Computed values

With DFT-r2SCAN, we obtain for Sr<sub>2</sub>Pb<sub>4</sub>Te<sub>5</sub>S (C2/m) an E<sub>f</sub> of -1.04 eV atom⁻¹.
Calculations on Na<sub>2</sub>LiRhH<sub>6</sub> (P-3m1) (+0.8% (0001) biaxial strain) with AM05 yield an E<sub>strained</sub> − E<sub>unstrained</sub> of 0.158 meV per atom and an average in-plane stress (tensile positive) of 0.431 GPa.
Calculations on In<sub>2</sub>AlN<sub>3</sub> (P-3m1) (+1.6% (0001) biaxial strain) with GLLB-SC yield a computed band gap E<sub>g</sub> of 1.79 eV.
With HSEsol, we obtain for Sc<sub>6</sub>Sn<sub>2</sub>C (Fm-3m) (at the lattice parameters of Sc<sub>6</sub>Sn<sub>2</sub>O) a DOS near E<sub>F</sub> (about ±0.2 eV) of 0.802 states/eV per atom.
Calculations on InGa<sub>4</sub>As<sub>2</sub>Sb<sub>3</sub> (R3m) (uniaxial [0001] strain of +1.5%) with DFT-PBEsol yield a lowest zone-center optical phonon frequency (negative if imaginary) of 32.38 cm⁻¹.
With revM11, we obtain for Mg4VSbAs6 (Cm) (constrained to the Mg4VPAs6 lattice) (remark: doubtful) a computed direct gap E<sub>g</sub>,dir of 5.590 eV.
With HISS, we obtain for T′-phase lanthanum copper oxide a lowest zone-center optical phonon frequency (negative if imaginary) of 129.8 cm⁻¹.
Calculations on BaCa<sub>3</sub>Te<sub>4</sub> (P4/mmm) with DFT (LDA) yield an elastic modulus C<sub>13</sub> of 12.50 GPa, an elastic modulus C<sub>33</sub> of 99.89 GPa, an elastic modulus C<sub>44</sub> of 15.73 GPa, a polycrystalline Poisson's ratio ν (Hill average) of 0.257, a longitudinal acoustic velocity (polycrystalline average) of 3.884 km s⁻¹ and an isotropic aggregate V<sub>S</sub> of 2.220 km s⁻¹.
Calculations on Ti<sub>2</sub>VMoSi<sub>4</sub> (Pmm2) with DFT-PBEsol yield an E<sub>f</sub> of -0.47 eV atom⁻¹.
Calculations on Ga<sub>4</sub>SeS<sub>3</sub> (Cm) with M06-SX yield a computed direct gap E<sub>g</sub>,dir of 2.484 eV.
With rVV10, we obtain for LaFClI (R3m) (-0.75% (0001) biaxial strain) a lowest zone-center optical phonon frequency (negative if imaginary) of 77.38 cm⁻¹.
Calculations on CdI2-type tin(IV) selenide (shear strain of +2.25% between the [11-20] and [0001] directions) with r2SCAN+D3(BJ) yield an E<sub>strained</sub> − E<sub>unstrained</sub> of 0.374 meV per atom and a shear stress component of 0.202 GPa.
Calculations on HfSSe (P-3m1) with OFR2 yield a computed band gap E<sub>g</sub> of 0.87 eV.
Calculations on HgAl<sub>2</sub> (Fm-3m) with LDA (VWN) yield a DOS near E<sub>F</sub> (about ±0.2 eV) of 0.271 states/eV per atom and a ⟨v<sub>F</sub>⟩ of 10.58 10⁵ m/s.
With N12-SX, we obtain for FrCsAgTlCl<sub>6</sub> (F-43m) a computed band gap E<sub>g</sub> of 0.53 eV.
Calculations on HfTaSi<sub>2</sub> (P4/mmm) (at the lattice parameters of HfTaAl<sub>2</sub>) with OFR2 (remark: doubtful) yield a ⟨v<sub>F</sub>⟩ of 5.055 10⁵ m/s.
Calculations on InAl<sub>3</sub>P<sub>2</sub>Sb<sub>2</sub> (R3m) with DFT-r2SCAN yield a computed direct gap E<sub>g</sub>,dir of 0.900 eV.
With OFR2, we obtain for half-Heusler LiAlGe a cell volume per atom of 17.5 A^3/atom. Experiment gives it a volume of 17.81 Å³/atom (293 K, diffraction).
With PET-OMAD-S+D3(BJ) (machine-learned potential), we obtain for Mg<sub>2</sub>Hg<sub>3</sub>Zn<sub>3</sub>S<sub>8</sub> (P3m1) a K<sub>0</sub> of 68 GPa.
Calculations on MgBi2S6 (C2/m) with MACE-MPA-0 (machine-learned potential) (remark: without LO-TO splitting) yield a highest Γ-point phonon frequency of 491 cm⁻¹.
With vdW-DF3-opt1, we obtain for Cs<sub>2</sub>NaSbSe<sub>4</sub> (I-42m) (remark: doubtful) a hole effective mass (harmonic mean over directions) of 0.624 m_e.
With r2SCAN0, we obtain for SrHfF<sub>6</sub> (R-3m) (at the lattice parameters of SrTiF<sub>6</sub>) a computed direct gap E<sub>g</sub>,dir of 10.55 eV.
Calculations on Rb<sub>2</sub>AsCl<sub>5</sub> (I4mm) with DFT-r2SCAN yield a cell volume per atom of 31.3 A^3/atom.
Calculations on MgZn<sub>5</sub>Te<sub>2</sub>Se<sub>4</sub> (Cm) with MACE-MPA-0+D3(BJ) (machine-learned potential) yield an isotropic shear modulus μ (Hill approximation) of 18.94 GPa, a VRH Young's modulus of 50.86 GPa, a frequency of the highest optical mode at Γ in the computed cell of 318.4 cm⁻¹, a polycrystalline Poisson's ratio ν (Hill average) of 0.343, a longitudinal acoustic velocity (polycrystalline average) of 3.956 km s⁻¹ and an isotropic aggregate V<sub>S</sub> of 1.934 km s⁻¹.